First-principles data

compound; symmetry; case; method; remark; highest optical phonon frequency at Γ [1/cm]; observed
Rb3LuCl6; R-3; -; WC; without LO-TO splitting; 272; -
Cd3PClI2; Pm; -; r²SCAN; without LO-TO splitting; 344; -
ordered BiTe0.5S0.5; R3m; -; LDA; without LO-TO splitting; 161; -
BeHg4S4Te; Imm2; -; r²SCAN; without LO-TO splitting; 465; -
BiCaS2Br; C2/m; biaxial ε_∥ = +2%, (010) plane; r²SCAN; without LO-TO splitting; 300; -
PdCaO3; P6_322; -; SevenNet-l3i5 (machine-learned potential); without LO-TO splitting; 540; -
hexagonal LiO; P63/mmc; +1.5% shear strain between [0001] and [11-20]; r²SCAN; without LO-TO splitting; 836; unstrained LiO (P63/mmc): highest zone-centre phonon 790 cm⁻¹ (powder, Raman)
LiAg9; P4/mmm; -; MACE-MPA-0 (machine-learned potential); without LO-TO splitting; 330; -